InAl2Bi3 (I-4m2) by PET-MAD-S 1.6+D3(BJ) (machine-learned potential) => lowest zone-centre optic mode frequency (negative when imaginary) 38.13 cm⁻¹
AuPtAl4 (Cccm) by PET-OMat-S (machine-learned potential) (remark: without LO-TO splitting) => highest-frequency Γ mode without LO–TO splitting 342 cm⁻¹
Al2PAs (Pm) by DFT (PBE) => conduction-band effective mass 0.32 m_e
MoTe2, sheet, ε = +4.8% along the shortest lattice translation, zero transverse strain by DFT (PBE) => EA 4.06 eV
AlNbO4 (Cmmm), ε_[001] = +1%, uniaxial by DFT (PBE) => theoretical band gap 1.53 eV
Ba2NbSnO6 (P4/mmm), biaxial ε∥ = -0.75%, (001) plane by MACE-MPA-0 (machine-learned potential) => volume 14.6 Å^3/atom
Y2Te2S, sheet, constrained to the Bi2Te2S lattice by DFT (r2SCAN) => ionization potential (IP) 6.21 eV
ordered Hf0.5Ti0.5O2 (P4/mmm), constrained to the HfZrO4 lattice by revPBE => theoretical direct band gap 1.326 eV
CuGaO2 (Cmc21), pressurized to 5 GPa by DFT (PBEsol) (remark: doubtful) => DOS within ~0.2 eV of EF 0.087 states/eV per atom
Ga5InAs6 (P3m1) by hybrid DFT (HSE06) => theoretical direct band gap 0.887 eV
NbVO5 (Cm) by HSEsol => theoretical direct band gap 3.384 eV
GeBiSbTe4, sheet by DFT (PBE) => theoretical direct band gap 0.590 eV
Zr2V2WRe (C2/m), applied [010]–[100] shear of +3% by DFT (PBEsol) => avg. NN distance rNN 2.731 Å, shortest V–neighbor distance in the first coordination shell 2.564 Å, largest V–ligand distance in the first coordination shell 2.635 Å
WTi3Si4 (Pmm2), +1% biaxial strain in the (010) plane by PW91 => DOS within ~0.2 eV of EF 0.514 states/eV per atom
Li2BaV2O7 (Cmcm) by PBE+U => maximum site-projected spin moment 0.000 μ_B
GaSc2BN4 (P3m1) by PET-OMAD-S (machine-learned potential) => formation energy -0.95 eV/atom
2H-SiC (P63mc) by DFT (PBE) => volume 10.5 Å^3/atom; vs measured: volume = 10.34 Å³/atom (diffraction)
Hf3Si3N8 (R3) by DFT (PBE) => hole effective mass (harmonic mean over directions) 1.978 m_e
Ir2Co3Ni (C2/m), ε_[001] = +2.4%, uniaxial by DFT (PBEsol) => net spin moment 0.94 μB/atom
MgZn3S4 (Pm-3m) by DFT-LDA (remark: doubtful) => DOS within ~0.2 eV of EF 0.105 states/eV per atom
rock-salt CsCl (Fm-3m), biaxial ε∥ = +1%, (001) plane by DFT-LDA => theoretical direct band gap 4.582 eV; vs measured: unstrained CsCl (Pm-3m): band gap = 8.3 eV
GeSb2Te4, sheet by revPBE (remark: doubtful) => EA 4.21 eV
cubic Mg2Ge by hybrid DFT (HSE06) => theoretical band gap 0.53 eV; vs measured: band gap = 0.55 eV (cubic)
WReSSe3, sheet by DFT (r2SCAN) => DOS within ~0.2 eV of EF 0.388 states/eV per atom
Ba2ZrTiO6 (P4/mmm), uniaxial strain ∥ [001]: +1.6%, transverse dimensions constant by hybrid DFT (HSE06) => theoretical band gap 3.60 eV; vs measured: unstrained Ba2ZrTiO6 (alloy, Pm-3m): band gap = 3.3 eV (diffuse reflectance)
GeSi2O6 (C222), ε_[001] = +2%, uniaxial by MACE-MPA-0 (machine-learned potential) => strain energy per atom 1.511 meV per atom, σ (uniaxial, tension positive) 1.649 GPa
HfSiO4 (P-4m2) by hybrid DFT (HSE06) => theoretical band gap 4.06 eV; vs measured: HfSiO4 (amorphous): band gap = 6.0 eV
cubic perovskite SrHfO3 by DFT (PBE) => length of lattice vector a 4.139 Å, theoretical density 7.358 g/cc, avg. NN distance rNN 2.241 Å, shortest Hf–neighbor distance in the first coordination shell 2.069 Å, largest Hf–ligand distance in the first coordination shell 2.069 Å; vs measured: a = 4.08 Å (E2_1 (perovskite type)); SrHfO3 (orthorhombic perovskite, Pnma): density = 7.6 g/cm³
Hf6ZrC7 (R-3m) by DFT (r2SCAN) => DOS within ~0.4 eV of EF 0.129 states/eV per atom
ordered W0.5Mo0.5C (Pmm2), applied [100]–[010] shear of +1.12% by PET-OMat-S (machine-learned potential) => strain energy per atom 1.047 meV per atom, shear stress τ 2.708 GPa
Ge2Sn5C5 (Cm) by DFT (r2SCAN) (remark: doubtful: it includes the strain energy of another functional's geometry) => formation energy 0.86 eV/atom
ordered MoS0.25Se1.75 (P3m1), biaxial ε∥ = +1%, (0001) plane by GFN1-xTB (tight binding) (remark: doubtful: it relaxed to a cell whose proportions differ from the given one's by over 8%) => hole effective mass (harmonic mean over directions) 1.380 m_e, strain energy per atom 1.959 meV per atom, mean in-plane normal stress in the tension-positive convention 1.538 GPa